DFT (PBEsol) predicts that CoRh(11-20) (R-3m) (6.5 Å film) has an electron work function of 4.55 eV.

DFT (PBEsol) gives the (100) surface of FeSbAs (Pmn21) (4.5 Å film) (remark: doubtful) an electron work function of 4.47 eV.

DFT (PBE) predicts that a (110) slab of NbO (about 8 Å thick, with Sb for the outermost Nb) has an electron work function of 3.57 eV.

RPBE gives the (110) surface of VCo2Sn (Fm-3m) (6.4 Å film) an electron work function of 4.34 eV.

DFT (PBE) gives a (010) slab of Ta2O5 (about 13 Å thick, with S for the outermost O) an electron work function of 4.19 eV.

DFT (PBEsol) gives a (0001) slab of In4Li5 (about 9 Å thick ({111} on the underlying cubic axes), with Na for the outermost Li) an electron work function of 2.28 eV.

vdW-DF-C09 gives the (010) surface of HFeSe2 (Pnnm) (5.9 Å film) an electron work function of 4.88 eV.

DFT (r2SCAN) predicts that a two-dimensional (2D) nanosheet of GeBi2Se4 (R3m) (2 layers) (remark: doubtful: the k-mesh, or the interpolation on it, may be too coarse) has an electron work function of 4.59 eV.

DFT (PBE) predicts that VWO4(010) (Cmmm) (13.7 Å film) has an electron work function of 5.10 eV.

DFT (LDA) predicts that a (0001) slab of In (about 14 Å thick, with Cu for the outermost In) has an electron work function of 4.43 eV.

DFT (PBEsol) predicts that L10 PdNi(110) (5.7 Å film) has an electron work function of 5.04 eV.

Measurements on TiN (Fm-3m) find a work function of 4.6 eV. vdW-DF predicts that rock-salt TiN(110) (Fm-3m) (4.5 Å film) has an electron work function of 3.07 eV.

DFT (PBEsol) gives PtCoSi2(010) (Pmc2_1) (11.8 Å film) an electron work function of 4.78 eV.

DFT (PBEsol) predicts that Cu5Pt(10-10) (P-3m1) (6.8 Å film) has an electron work function of 4.84 eV.

WC predicts that NiAs-type CrSb(10-10) (P6_3/mmc) (13.7 Å film) has an electron work function of 4.75 eV.

PBE+D3(BJ) predicts that a sheet of HfTe2 (P-3m1) (2 layers) has an electron work function of 4.76 eV.

DFT (PBE) predicts that CoMo2S4(100) (C2/m) (5.5 Å film) has an electron work function of 3.82 eV.

DFT (PBEsol) predicts that the (010) surface of CsCrCl3 (C2/m) (10.7 Å film) (remark: not the ground state) has an electron work function of 3.59 eV.

In the lab, the (111) surface of Fe (Im-3m) shows a work function of 4.81 eV ((111) face). DFT (PBEsol) gives bcc Fe(111) (Im-3m) (6.6 Å film) an electron work function of 3.99 eV.

DFT (PBEsol) predicts that the (11-20) surface of MnNiTe2 (R-3m) (3.8 Å film) (remark: doubtful) has an electron work function of 4.68 eV.

PBE+D3(BJ) gives a two-dimensional (2D) nanosheet of WNbTe4 (Pmn2_1) (2 layers) an electron work function of 4.72 eV.

DFT (LDA) gives the (10-10) surface of Cu2Al3 (P-3m1) (14.4 Å film) an electron work function of 4.81 eV.

In experiments on NbSe2 (P63/mmc), the work function is 5.9 eV. DFT (PBE) predicts that a two-dimensional (2D) nanosheet of NbSe2 (P6_3/mmc) (1 layer) has an electron work function of 5.60 eV.

DFT (PBEsol) gives NbTa2C3(001) (I4/mmm) (20.2 Å film) an electron work function of 3.90 eV.